First-principles data

Compound & Space group & Case & Theory & Remark & Result & observed \\
\hline
CuIn3As2Te2 & P-4m2, No. 115 & Hg_Cu, 1 out of 4 & PBEsol+D3(BJ) & - & calculated ε(lowest unoccupied) − ε(highest occupied) 0.000 eV & - \\
wolframite-type magnesium wolframate & - & Er_W, 1 out of 4 & HSE & - & calculated ε(lowest unoccupied) − ε(highest occupied) 1.080 eV; total spin magnetic moment of the cell 6 μ_B; highest spin magnetic moment among all atomic sites 3.129 μ_B & - \\
InAl6Sb7 & R3m, No. 160 & neutral Va_Al (site 6 of 6), 42 atoms/cell & HSE & - & calculated ε(lowest unoccupied) − ε(highest occupied) 0.000 eV & - \\
strontium tin oxide & Imma, No. 74 & Si_O (3-fold site), 1 out of 18 & PBE0 & - & calculated ε(lowest unoccupied) − ε(highest occupied) 1.581 eV & - \\
In3Ga4AsSb6 & P1, No. 1 & neutral Va_In (site 3 of 3), 28 atoms/cell & HSE & - & calculated ε(lowest unoccupied) − ε(highest occupied) 0.000 eV & - \\
ordered W0.8Mo0.2S2 & R3m, No. 160 & neutral Va_S (site 6 of 10), 45 atoms/cell & r²SCAN0 & - & calculated ε(lowest unoccupied) − ε(highest occupied) 1.304 eV & - \\
Al6NP4As & Pm, No. 6 & - & DFT-LDA & - & calculated ε(lowest unoccupied) − ε(highest occupied) 0.179 eV & - \\
rock salt lead monoselenide & - & - & DFT-LDA & - & calculated ε(lowest unoccupied) − ε(highest occupied) 0.155 eV; calculated width of the largest electronic gap close to EF 0.203 eV & band gap = 0.27 eV (powder, diffuse reflectance) \\
kesterite copper zinc tin selenide & I-4, No. 82 & Hf_Cu (site 1 of 2), 1 out of 10 & SOGGA & - & calculated ε(lowest unoccupied) − ε(highest occupied) 0.000 eV & - \\
InGaP2 & P3m1 & neutral In vacancy, 36-atom cell & DFT-LDA & - & calculated ε(lowest unoccupied) − ε(highest occupied) 0.000 eV & - \\
BeHg2Te3 & P3m1, No. 156 & Ag_Hg (site 2 of 4), with 25% silver & WC & - & calculated ε(lowest unoccupied) − ε(highest occupied) 0.000 eV & - \\
nickel cyanamide & Cmcm, No. 63 & As_N, 1 out of 16 & vdW-DF2 & - & calculated ε(lowest unoccupied) − ε(highest occupied) 0.000 eV & - \\
In6PAs2Sb3 & P3m1, No. 156 & N_P, 1 out of 4 & GGA-PBEsol & - & calculated ε(lowest unoccupied) − ε(highest occupied) 0.000 eV & - \\
Mo4S4Se3Te & Cm, No. 8 & neutral Va_Se (site 1 of 3), 24 atoms/cell & PBEsol0 & doubtful: the run may have ended in a false, metastable or unconverged electronic or spin state & calculated ε(lowest unoccupied) − ε(highest occupied) 0.000 eV; total spin magnetic moment of the cell 0.500 μ_B; highest spin magnetic moment among all atomic sites 0.366 μ_B & - \\
YSc6InSiN7 & P-1, No. 2 & intermediate pair & r²SCAN+D3(BJ)-ATM & - & calculated ε(lowest unoccupied) − ε(highest occupied) 0.000 eV & - \\
wolframite-type magnesium molybdate & - & Ir_Mg, 1 out of 4 & DSH & - & calculated ε(lowest unoccupied) − ε(highest occupied) 1.237 eV; total spin magnetic moment of the cell 1 μ_B; highest spin magnetic moment among all atomic sites 0.497 μ_B & - \\
Ga7N2P3As2 & P1, No. 1 & neutral Va_Ga (site 6 of 7), 28 atoms/cell & HSE & - & calculated ε(lowest unoccupied) − ε(highest occupied) 0.000 eV; highest spin magnetic moment among all atomic sites 0.231 μ_B & - \\
lead oxymolybdate & C2/m, No. 12 & F_O (site 3 of 4), 1 out of 20 & DFT-LDA & - & calculated ε(lowest unoccupied) − ε(highest occupied) 0.521 eV & - \\
In7GaTe2Se6 & P3m1 & - & DFT-LDA & - & calculated ε(lowest unoccupied) − ε(highest occupied) 0.126 eV & - \\
CaPb3Zr4O12 & P1, No. 1 & neutral Va_Zr (site 3 of 4), 40 atoms/cell & GGA-PBEsol & - & calculated ε(lowest unoccupied) − ε(highest occupied) 1.236 eV & - \\
manganese monoselenide & Pmm2, No. 25 & Ga_Mn (7-fold site), 1 out of 12 & r²SCAN+rVV10 & - & calculated ε(lowest unoccupied) − ε(highest occupied) 0.067 eV & - \\
Pb4Sn2Se3Te3 & P1 & neutral Sn-on-Se antisite (site 1 of 3), 24-atom cell & DFT-LDA & - & calculated ε(lowest unoccupied) − ε(highest occupied) 0.000 eV & - \\
barium silicide & P4_332, No. 212 & Ta_Ba, with 25% tantalum & BEEF-vdW & - & calculated ε(lowest unoccupied) − ε(highest occupied) 0.000 eV & - \\
titanium trisulphide & P2_1/m, No. 11 & I_S (site 1 of 3), with 16.7% iodine & rVV10 & - & calculated ε(lowest unoccupied) − ε(highest occupied) 0.000 eV & - \\
In6AlSb7 & Imm2, No. 44 & - & AM05 & - & calculated ε(lowest unoccupied) − ε(highest occupied) 0.000 eV & - \\
VB2F8 & C2/m & neutral F interstitial, 33-atom cell & HSE06+D3(BJ) & - & calculated ε(lowest unoccupied) − ε(highest occupied) 2.256 eV; total spin magnetic moment of the cell 8 μ_B; highest spin magnetic moment among all atomic sites 2.465 μ_B & - \\
triclinic cupric tungstate & P-1, No. 2 & - & r²SCAN0 & not the ground state & calculated ε(lowest unoccupied) − ε(highest occupied) 4.391 eV; highest spin magnetic moment among all atomic sites 0.822 μ_B & ordered moment = 0.67 μB (triclinic cuproscheelite, for Cu) \\
AlB2P3 & P3m1 & neutral Al-on-P antisite (site 4 of 6), 36-atom cell & SCAN+rVV10 & - & calculated ε(lowest unoccupied) − ε(highest occupied) 0.117 eV & - \\
Al2B4N5As & Cm, No. 8 & - & MS-B86bl & - & calculated ε(lowest unoccupied) − ε(highest occupied) 0.000 eV & - \\
La5Y3Sb8 & R-3m, No. 166 & neutral La_Y, 32 atoms/cell & BLYP & - & calculated ε(lowest unoccupied) − ε(highest occupied) 0.000 eV & - \\
InAl2P2As & P63mc & Ge substituting for As, 1 in 8 & HSE & - & calculated ε(lowest unoccupied) − ε(highest occupied) 0.000 eV & - \\
Cs2IrOCl5 & Cmcm, No. 63 & Se_O, 1 out of 4 & DFT-LDA & - & calculated ε(lowest unoccupied) − ε(highest occupied) 0.000 eV & - \\